{"formula": "CaF2-type nickel disilicide", "case": "+1.5% (001) biaxial strain, out-of-plane dimension fixed", "xc": "LDA", "remark": "without LO-TO splitting", "top optical phonon [cm-1]": 327}
{"formula": "LaScO₃ (lanthanum scandate)", "sg": "P3m1", "case": "P = 4 GPa", "xc": "PBEsol", "remark": "doubtful", "hole mass (harmonic mean over directions) [m_e]": 2.101}
{"formula": "Ni3 Pd1", "sg": "Fm-3m", "case": "P = 2 GPa", "xc": "r2SCAN", "net moment [μB/atom]": 0.60, "measured": "Ni0.75Pd0.25 (alloy, Fm-3m) at ambient pressure: saturation moment per atom 0.59 μB"}
{"formula": "Cu1 Fe8 Ni3", "sg": "P-3m1", "xc": "EAM (force field)", "shear modulus (Hill average) [GPa]": 38.69, "Young's modulus (Hill average) [GPa]": 105.8, "elastic constant C11 [GPa]": 234.1, "elastic constant C12 [GPa]": 100.1, "elastic constant C13 [GPa]": 67.99, "elastic constant C33 [GPa]": 258.6}
{"formula": "Hf1 S4 Zr1", "case": "2D form, in-plane strain: -3%, biaxial", "xc": "PBE", "ionization energy [eV]": 6.20}
{"formula": "NaTl-type LiZn", "sg": "Fd-3m", "xc": "r2SCAN", "volume [Å³/atom]": 14.3, "measured": "volume 15.14 Å³/atom (diffraction)"}
{"formula": "W2MoReSe8", "sg": "Pmm2", "xc": "r2SCAN+rVV10", "lattice constant a [Å]": 3.290, "lattice constant b [Å]": 13.15, "lattice constant c [Å]": 5.739, "density [g/cm³]": 8.571, "mean distance to the nearest neighbour [Å]": 2.520}
{"formula": "γ-HMnO₂", "case": "under +1.5% shear between [100] and [010]", "xc": "PBE", "largest spin moment on one atom [μB]": 3.806}
{"formula": "Bi₂Te₃ (bismuth telluride)", "case": "2D form", "xc": "PBEsol", "lattice constant a [Å]": 4.337, "mean distance to the nearest neighbour [Å]": 3.076, "height between the outermost atoms [Å]": 7.505, "shortest distance from Bi to its first shell of neighbours [Å]": 3.039, "longest distance from Bi to its first shell of neighbours [Å]": 3.224}
{"formula": "Ge3 N8 Si3", "sg": "P-6", "case": "-1% [0001] uniaxial strain", "xc": "PBE", "calculated smallest direct gap [eV]": 2.925}
{"formula": "Al1 B1 N2", "sg": "P-6m2", "case": "P = 8 GPa", "xc": "PBE+D3(BJ)", "calculated smallest direct gap [eV]": 1.865}
{"formula": "Al1 In2 N8 Sc5", "sg": "P2", "xc": "mBJ", "remark": "doubtful", "hole mass (harmonic mean over directions) [m_e]": 0.920}